Within r²SCAN, TiCu2 [Cmcm] (uniaxial strain ε = +0.75% along [001]) is found to have a theoretical Eg of 0.00 eV. Within HSE06, MnCo2PtNi4 [P4/mmm] is found to have a net magnetization of 1.43 Bohr magnetons per atom. Be2Mg3Se2Te3 [R3m] ((0001) in-plane biaxial strain of +2%) was studied in r²SCAN+rVV10, where its electron effective mass equals 0.26 m_e. Within HSE06, α-Mg2C3 ((001) in-plane biaxial strain of +2%, no out-of-plane cell relaxation) is found to have a theoretical Eg of 2.30 eV. FeCo4Pt6Ni [Pmm2] was studied in vdW-DF, where its theoretical Eg equals 0.00 eV. Ca3YPt4 [I4/mmm] (+1.5% uniaxial strain along [001], other dimensions held) was studied in optB88-vdW, where its density of states within about 0.2 eV of the Fermi energy equals 0.312 states/eV per atom. Sn3O4 [P21/c] was studied in r²SCAN+rVV10, where its a-axis lattice constant equals 8.125 Å, its lattice parameter b equals 4.846 Å, its cell parameter along the c axis equals 5.762 Å, its ρ equals 6.172 g/cm3, its average nearest-neighbour interatomic distance equals 2.070 Å and its conventional-cell β equals 94.83 °. Within PBEsol, beta-Lu2Si2O7 is found to have an average volume per atom of 12.6 Å³/atom. In experiments on Lu2Si2O7 (C2/m), the volume is 12.51 Å³/atom (293 K, diffraction). Ir3CuAl6 [P3m1] was studied in MACE-MPA-0 (machine-learned potential), where its formation energy per atom equals -0.70 eV atom⁻¹. LiIrSi2O6 [R3] was studied in PBEsol (remark: doubtful), where its harmonic mean of the directional hole effective masses equals 3.842 m_e. Au3Al5 [Pmmm] was studied in MS-PBEl, where its density of states within about 0.2 eV of the Fermi energy equals 0.335 states/eV per atom. In3As2Sb [Immm] ((001) in-plane biaxial strain of +3%) was studied in r²SCAN, where its a-axis lattice constant equals 4.153 Å, its lattice parameter b equals 6.026 Å, its cell parameter along the c axis equals 12.23 Å, its ρ equals 6.681 g/cm3, its average nearest-neighbour interatomic distance equals 2.848 Å and its min. As–1NN distance equals 2.792 Å. Within SevenNet-0 (machine-learned potential), MgZn4STe4 [I-4m2] is found to have an average volume per atom of 28.4 Å³/atom. Mg5Pd4Pt [P4/mmm] was studied in r²SCAN, where its average volume per atom equals 15.6 Å³/atom. WRuCoSi3 [Pmm2] was studied in vdW-DF-cx, where its density of states within about 0.2 eV of the Fermi energy equals 0.438 states/eV per atom. A15 V3Pd (uniaxial strain ε = +0.5% along [111]) was studied in PET-OMAD-S (machine-learned potential), where its average volume per atom equals 13.4 Å³/atom. Experiment gives unstrained V3Pd (Pm-3n) a volume of 13.96 Å³/atom (diffraction). Within rSCAN, LuIn2BiTe4 [P2/m] (remark: doubtful: it includes the strain energy of another functional's geometry) is found to have a formation energy per atom of -0.66 eV atom⁻¹. TiGeO4 [I-4] was studied in HSE06, where its average volume per atom equals 21.5 Å³/atom. Within PBEsol, Co2AgCuAl6 [P3m1] (under 6 GPa pressure) is found to have an average volume per atom of 14.0 Å³/atom. Within rSCAN, BaSnCu2P2 [P-3m1] (remark: doubtful: it includes the strain energy of another functional's geometry) is found to have a formation energy per atom of -0.39 eV atom⁻¹. Within r²SCAN, FePt2Co6 [C2/m] is found to have a net magnetization of 1.66 Bohr magnetons per atom. Within r²SCAN, CrAg3Te4 [P-43m] (keeping the CrAg3Se4 lattice) is found to have a net magnetization of 0.19 Bohr magnetons per atom. Within MS1, Al4NbGa3 [I4/mmm] (remark: doubtful: it includes the strain energy of another functional's geometry) is found to have a formation energy per atom of -0.05 eV atom⁻¹. Sc3Co2Al4 [P-6] (magnetic moments reversed on every other (0001) plane) was studied in PBEsol, where its net magnetization equals 0.06 Bohr magnetons per atom.